Calculated properties

Formula, Symmetry, Case, Theory, Remark, Result, expt.
InGaAsSb, P222_1, "(110) slab, 13.0 Å thick", r²SCAN+rVV10+SOC, doubtful: it includes the strain energy of another functional's geometry, specific surface energy 0.6 J/m^2, -
Ti2NbMo5, I4/mmm, -, DFT (LDA), doubtful: it includes the strain energy of another functional's geometry, mixing energy relative to Ti3Mo5 and Nb3Mo5 in the Im-3m structure -4.980 meV atom⁻¹, -
post-titanite CaGe2O5, -, "tin on the calcium site, substituted fraction x = 1/4", N12, doubtful: it includes the strain energy of another functional's geometry, substitution energy E_sub 5.1 eV, -
A15 V3Pd, -, "calcium on the vanadium site, 16.7% Ca-doped", DFT (LDA), -, electronic density of states near the Fermi level (within about 0.4 eV) 1.275 states/eV per atom; spin polarization near the Fermi level 2.63 %; total magnetic moment per cell 0.823 μ_B; largest on-site spin moment 0.816 μ_B, -
ZnAlAsSe, R3m, -, MACE-MPA-0 (machine-learned potential), -, C44 28.98 GPa; Voigt-Reuss-Hill Poisson ratio ν_VRH 0.299; polycrystalline longitudinal sound velocity 5.080 km/s; isotropic aggregate VS 2.722 km/s; Debye temperature derived from elastic moduli 316.0 K, -
Sc2InS, R-3m, -, DFT-r2SCAN, -, electronic density of states near the Fermi level (within about 0.4 eV) 0.468 states/eV per atom, -
Hf5In3, P6_3/mcm, -, DFT-r2SCAN, -, cell length a 8.406 Å; length of lattice vector c 5.778 Å, -
UAuCu4, F-43m, "zinc on the copper site, 25% Zn-doped", DFT-HSE06, not the ground state, electronic density of states near the Fermi level (within about 0.4 eV) 0.201 states/eV per atom; spin polarization near the Fermi level 82.63 %; total magnetic moment per cell 2 μ_B; largest on-site spin moment 1.946 μ_B, -
WRhNi6, I4/mmm, "(100) surface, 3.6 Å film", DFT-r2SCAN, -, electronic density of states near the Fermi level (within about 0.2 eV) 1.153 states/eV per atom; spin polarization near the Fermi level -38.05 %; largest on-site spin moment 0.718 μ_B, -
SnGeSe4, P21/m, "sheet, 2 layers", DFT (LDA), -, VBM depth below vacuum 5.8 eV, -
RbAgO2, Pmmm, "N substituting for O, 1 in 16", DFT-r2SCAN, -, substitution energy E_sub 3.6 eV, -
K2NaSbO4, I-4, "neutral Sb vacancy, 32-atom cell, from the pure elements", MACE-MPA-0+D3(BJ) (machine-learned potential), -, defect formation energy 11.6 eV, -
HfTiSSe3, -, "neutral Ti vacancy in a sheet, 36-atom cell", DFT-r2SCAN, -, distance between the outermost atomic planes 3.376 Å; mean outward displacement of first-shell atoms from the defect site 0.235 Å; largest host-atom relaxation distance 0.736 Å, -
MgScAu2, Fm-3m, "neutral Mg-on-Au antisite, 64-atom cell, from the pure elements", GAM, doubtful, defect formation energy 0.9 eV, -
orthorhombic CaVO3, Pnma, "Na substituting for V, 1 in 8", vdW-DF-cx, doubtful: it includes the strain energy of another functional's geometry, substitution energy E_sub 3.2 eV, -
LaIr2Si2, Fmmm, -, DFT-PBEsol, doubtful: it relaxed to a cell whose proportions differ from the given one's by over 8%, mean atomic volume 17 Å3/atom, LaIr2Si2 (I4/mmm): volume = 17.18 Å³/atom (diffraction)
open-framework Si (Si24), Cmcm, "beryllium substitutional (site 2 of 3), 1.67% Be-doped", DFT-r2SCAN, doubtful, total magnetic moment per cell 0.500 μ_B; largest on-site spin moment 0.062 μ_B, -
La2CdHgSi2, C2, -, DFT-PBEsol, -, mean atomic volume 24 Å3/atom, -
Sr5Ca2, C2/m, "(010) surface, 8.7 Å film", r²SCAN+D4, -, specific surface energy 0.4 J/m^2, -
Fe2Pt2PdNi, Cm, "(010) slab, 3.8 Å thick", HSE12, -, magnetization M 1.5 μB/atom, -
Pb8S5Se3, Cm, "antimony on the selenium site (site 3 of 3), 11.1% Sb-doped", DFT-HSE06, -, calculated maximum bandgap in the neighbourhood of the Fermi energy 0.700 eV; calculated E_gap (HOMO-LUMO) 0.000 eV, -
Ga8Te3SeS4, P1, "neutral native tellurium interstitial, 32 atoms per supercell", rVV10, -, calculated maximum bandgap in the neighbourhood of the Fermi energy 0.264 eV; calculated E_gap (HOMO-LUMO) 0.264 eV, -
Na3Li2RuO4, C2, -, DFT-HSE06, -, calculated E_gap 3.1 eV, -
Pt2Pd3Zn2, -, "(100) film, about 13 Å thick (on the ordered crystal's own axes), with Cu for the outermost Pd", DFT-PBEsol, -, mean NN distance 2.589 Å; distance between the outermost atomic planes 11.77 Å; minimum distance d_min from a substitution site to any atom in the rest of the slab 2.523 Å, -
Ni7B3, P6_3mc, "neutral boron vacancy, 40 atoms per supercell", DFT-HSE06, -, electronic density of states near the Fermi level (within about 0.4 eV) 0.364 states/eV per atom, -
CeIrSn, P-62m, "iron on the iridium site (next to 3 Ce and 6 Sn), substituted fraction x = 1/9", DFT-PBEsol, doubtful, electronic density of states near the Fermi level (within about 0.4 eV) 2.794 states/eV per atom, -
Au3Ag4Sn2, C2/m, "(100) slab, 8.9 Å thick", DFT-PBEsol, -, specific surface energy 0.9 J/m^2, -
ScPtPdNi, Pmmm, "neutral nickel antisite on the scandium site, 32-atom supercell, referenced to the pure elements", DFT-PBEsol, -, defect formation energy 3.5 eV, -
Co2Ni, I4/mmm, "(110) slab, 8.6 Å thick", MEAM (force field), -, specific surface energy 2.0 J/m^2, -
Si4CGe3, I-42m, -, r²SCAN+D3(BJ), -, calculated maximum bandgap in the neighbourhood of the Fermi energy 0.461 eV; calculated E_gap (HOMO-LUMO) 0.461 eV, -
R-Nb2O5, C2/m, -, r²SCAN-L, -, calculated maximum bandgap in the neighbourhood of the Fermi energy 2.544 eV; calculated E_gap (HOMO-LUMO) 2.544 eV, Nb2O5 (amorphous): band gap = 3.4 eV
SnPtS2Se2, C2/m, -, mTASK, -, hole effective mass mh* harmonically averaged over directions 0.593 m₀; median energy of optical transitions 4.600 eV, -